DFT results

Q: What does DFT (r2SCAN) give for rocksalt FNa?
A: The melting point is 1265 K.
As measured, it has a melting point of 995 °C (rock-salt).

Q: What does DFT (r2SCAN) give for cubic perovskite Br3CaCs?
A: The melting point is 978.2 K.
When Br3CaCs (Pm-3m) is measured, the melting point is 1096 K (differential thermal analysis).

Task: estimate the DFT (r2SCAN) result for β-ClCs (external pressure of 2 GPa).
Answer: melting point 924.5 K
In experiments on ClCs (Fm-3m) at ambient pressure, the melting point is 918 K (evaluated literature value).

Q: What does DFT (r2SCAN) give for B2 BrRb?
A: The melting point is 656.9 K.
Experimentally, BrRb (Fm-3m) has a melting point of 965 K.

Q: What does DFT-PBEsol give for stannite Cu2Se4SnZn?
A: The melting point is 781.6 K.
In the lab, Cu2Se4SnZn (I-4) shows a melting point of 1081 K.

Q: What does DFT (r2SCAN) give for rocksalt PbSe (external pressure of 1 GPa)?
A: The melting point is 1443 K.
Measurements on PbSe (Fm-3m) at ambient pressure find a melting point of 1065 °C (congruent, liquidus maximum at 50.005 at.% Se).

Task: estimate the DFT (r2SCAN) result for IIn in Cmcm (external pressure of 3 GPa).
Answer: melting point 780.3 K
When IIn (Cmcm) at ambient pressure is measured, the melting point is 638 K.

Q: What does DFT (r2SCAN) give for stannite Cu2HgSiTe4?
A: The melting point is 784.4 K.
Experimentally, it has a melting point of 898 K.

Q: What does DFT (r2SCAN) give for Mg2Pb in Fm-3m?
A: The melting point is 863.4 K.
Experimentally, it has a melting point of 823 K (by thermal analysis).

Task: estimate the DFT (r2SCAN) result for B20 RuGe in P213 (at 1.5 GPa).
Answer: melting point 1656 K
Experimentally, RuGe (P213) at ambient pressure has a melting point of 1783 K (differential thermal analysis).

Task: estimate the DFT (r2SCAN) result for chalcopyrite AgGaSe2 in I-42d.
Answer: melting point 1118 K
Measurements on it find a melting point of 847 °C, or 1120 K.

Q: What does DFT (r2SCAN) give for chalcopyrite As2CdGe?
A: The melting point is 950.9 K.
In experiments on it, the melting point is 700 °C (crystalline state).

Task: estimate the DFT (r2SCAN) result for rocksalt ClLi in Fm-3m.
Answer: melting point 835.7 K
Measurements on it find a melting point of 883 K (evaluated literature value).

Q: What does DFT (r2SCAN) give for NaI in Fm-3m?
A: The melting point is 889.4 K.
Experimentally, NaI (Fm-3m) has a melting point of 933 K (NaCl type).

Task: estimate the DFT (r2SCAN) result for rocksalt ClRb (external pressure of 1.5 GPa).
Answer: melting point 1099 K
When ClRb (NaCl structure, Fm-3m) at ambient pressure is measured, the melting point is 990 K.

Q: What does DFT (r2SCAN) give for rocksalt ClNa in Fm-3m (external pressure of 1 GPa)?
A: The melting point is 1263 K.
In experiments on ClNa (Fm-3m) at ambient pressure, the melting point is 1074 K (CRC Handbook value).